N12 predicts that Bi2MgO6 (P42/mnm, no. 136) (+1% strain applied along the [001] axis) (remark: without LO-TO splitting) has a top optical phonon of 632 cm-1. SevenNet-l3i5 (machine-learned potential) gives MgSSe4Zn4 (I-4m2, no. 119) (+2% strain applied along the [001] axis) (remark: without LO-TO splitting) a top optical phonon of 318 cm-1. r2SCAN predicts that AsBi2N (P4/mmm, no. 123) (remark: without LO-TO splitting) has a top optical phonon of 132 cm-1. r2SCAN predicts that Pb2SeTe (P-3m1, no. 164) (remark: without LO-TO splitting) has a top optical phonon of 123 cm-1. MACE-MPA-0 (machine-learned potential) predicts that MgLuNO (P4/mmm) (remark: without LO-TO splitting) has a top optical phonon of 490 cm-1. PBEsol predicts that Pd5Ta4Zn (Cmmm, no. 65) (remark: without LO-TO splitting) has a top optical phonon of 213 cm-1. r²SCAN+D3(BJ) predicts that H6K2Sn (P-3m1, no. 164) (remark: without LO-TO splitting) has a top optical phonon of 1622 cm-1. PBEsol gives CaAlGaSe4 (Ama2) (remark: without LO-TO splitting) a top optical phonon of 387 cm-1. r²SCAN+D3(BJ) predicts that C2I4S2 (P21/c) (remark: without LO-TO splitting) has a top optical phonon of 774 cm-1. HSE06 gives As2YZr (R-3m, no. 166) (remark: without LO-TO splitting) a top optical phonon of 241 cm-1. HSE06 predicts that Al4Ge2LaNi (R-3m, no. 166) (remark: without LO-TO splitting) has a top optical phonon of 330 cm-1. GFN1-xTB (tight binding) gives Al2AsIn2P3 (P-4m2, no. 115) (+3% strain applied along the [110] axis) (remark: without LO-TO splitting) a top optical phonon of 360 cm-1. r2SCAN predicts that Cl4K2S (I4/mmm, no. 139) (remark: without LO-TO splitting) has a top optical phonon of 260 cm-1. PBEsol predicts that MgSr2Zn (P4/mmm, no. 123) (shear strain of +2.25% between the [100] and [001] directions) (remark: without LO-TO splitting) has a top optical phonon of 169 cm-1. GFN1-xTB (tight binding) gives PbTe (P63/mmc) (+2.4% biaxial strain in the (11-20) plane, other dimensions held) (remark: without LO-TO splitting) a top optical phonon of 152 cm-1. As measured, unstrained PbTe (rocksalt, Fm-3m) has a highest zone-centre phonon of 31.46 cm⁻¹ (296 K, inelastic neutron scattering). LDA gives CoIn (Pm-3m) (on the lattice of RhIn) (remark: without LO-TO splitting) a top optical phonon of 159 cm-1. LDA gives Al2MgSe4 (I-42m, no. 121) ((001) biaxial strain, ε = -1.5%) (remark: without LO-TO splitting) a top optical phonon of 427 cm-1. r2SCAN gives AlAu3Zn2 (Cmmm, no. 65) (P = 2.5 GPa) (remark: without LO-TO splitting) a top optical phonon of 261 cm-1. r2SCAN predicts that Be3S2Se4Zn3 (Cm, no. 8) (remark: without LO-TO splitting) has a top optical phonon of 562 cm-1. HSE06 predicts that GaLaSe2 (Pmn21, no. 31) (remark: without LO-TO splitting) has a top optical phonon of 236 cm-1. PBEsol gives Zr3In3Al2 (P-62m) (remark: without LO-TO splitting) a top optical phonon of 300 cm-1. HSE06 predicts that SnZrCl6 (R-3) (remark: without LO-TO splitting) has a top optical phonon of 327 cm-1. HSE06 predicts that Ga3Hf2Zr (Cmmm, no. 65) (+2.25% biaxial (001) strain at constant perpendicular cell length) (remark: without LO-TO splitting) has a top optical phonon of 205 cm-1. PBEsol gives C4HfSnTi2 (P3m1, no. 156) (remark: without LO-TO splitting) a top optical phonon of 692 cm-1. LDA predicts that AsAt3 (R-3) (remark: without LO-TO splitting) has a top optical phonon of 186 cm-1. LDA predicts that CuO (P42/mmc) (-1.6% uniaxial strain along [100]) (remark: without LO-TO splitting) has a top optical phonon of 554 cm-1. Experiment gives unstrained CuO (monoclinic tenorite, C2/c) a highest zone-centre phonon of 633.5 cm⁻¹ (powder, in situ Raman). HSE06 gives AsCa2La4NSn2 (I4/mmm, no. 139) (remark: without LO-TO splitting) a top optical phonon of 364 cm-1. PBEsol predicts that AgAuCu2Sn8 (I4/mmm, no. 139) (remark: without LO-TO splitting) has a top optical phonon of 151 cm-1. r2SCAN gives vacancy-ordered double perovskite rubidium hafnium chloride (remark: without LO-TO splitting) a top optical phonon of 337 cm-1. r2SCAN predicts that As2BaHf (P63/mmc, no. 194) (remark: without LO-TO splitting) has a top optical phonon of 203 cm-1. PET-MAD-S 1.6 (machine-learned potential) predicts that Bi2NbTa (Pmm2, no. 25) (remark: without LO-TO splitting) has a top optical phonon of 229 cm-1. PBEsol predicts that BaCa4Te5 (C2/m) (remark: without LO-TO splitting) has a top optical phonon of 196 cm-1.